DFT results

compound & space group & case & theory & remark & result & experiment \\
\hline
(10-10) Nb2CN surface & No. 164 & 10.4 Å thick & PBE & - & work function φ 3.52 eV & - \\
(001) B1 zinc oxide surface & - & 8.7 Å thick & PBE & - & electron affinity 4.53 eV & ZnO (P63mc): electron affinity 4.2 eV (approximate value) \\
(010) ordered Mg0.25Zn0.75O surface & No. 38 & 11.9 Å thick & rigid-ion Morse (force field) & - & surface formation energy 2.84 J/m^2 & - \\
CuO (cupric oxide) & No. 131 & Cl_O center, substitution level 1/16 & LDA & - & unit-cell parameter a 2.890 angstrom; c-axis length 5.129 angstrom; average distance from the dopant site to its 4 nearest neighbors 2.183 angstrom; relative variation of the volume per atom 3.663 % & - \\
(010) SnAg2BaSe4 surface & No. 23 & 11.6 Å thick & PBE & - & ionization energy 5.31 eV & - \\
CaCu5 & P6/mmm & neutral Cu vacancy (8-fold site), 36-atom cell & LDA & - & density of states within about 0.4 eV of the Fermi energy 0.402 states/eV per atom & - \\
Hg2Cu2AuNaI8 & No. 22 & - & PBE & - & density 5.387 g/cm³; nearest-neighbor distance averaged over all atoms 2.713 angstrom; unit-cell parameter a 12.60 angstrom; cell length b 12.89 angstrom; c-axis length 13.39 angstrom; Au–neighbour distance averaged over the 4 closest atoms 2.848 angstrom & - \\
PbGeSi6C6Sn2 & No. 6 & - & AM05 & doubtful: it includes the strain energy of another functional's geometry & energy of mixing ΔE_mix (reference states: GeSi3C3Sn and PbSi3C3Sn, both in space group Pm) 12.71 meV atom⁻¹ & - \\
(100) D022 Ga3Nb surface & - & 3.8 Å thick & PBEsol & - & computed VBM–CBM gap 0.00 eV & - \\
(001) Sc4YN5 surface & No. 87 & 6.8 Å thick & r2SCAN & - & ionization energy 3.50 eV & - \\
zinc blende indium phosphide & No. 216 & - & PBE & - & V/N 26.3 A^3/atom & volume 25.27 Å³/atom (diffraction) \\
WMo2 & Fmmm & - & PBE & - & density of states within about 0.2 eV of the Fermi energy 0.543 states/eV per atom; Fermi-surface average of v_F 7.820 10⁵ m/s & - \\
Si4C3Ge & No. 25 & Al_Si center (next to 2 C), substitution level 1/16 & r2SCAN & - & energy of substitution -1.41 eV & - \\
(010) AlGa2P2As surface & No. 8 & 3.9 Å thick & PBEsol & - & electron affinity 3.80 eV & - \\
K5NaAu2O2 & I4/mmm & - & PBE & doubtful: the cell and its end members may not have kept one structure & energy of mixing ΔE_mix (reference states: K3AuO and Na3AuO, both in space group Pm-3m) 8.703 meV atom⁻¹ & - \\
TiSiC2 & P3m1 & (11-20) surface, 6.5 Å film & PBEsol & - & electron affinity 3.48 eV & - \\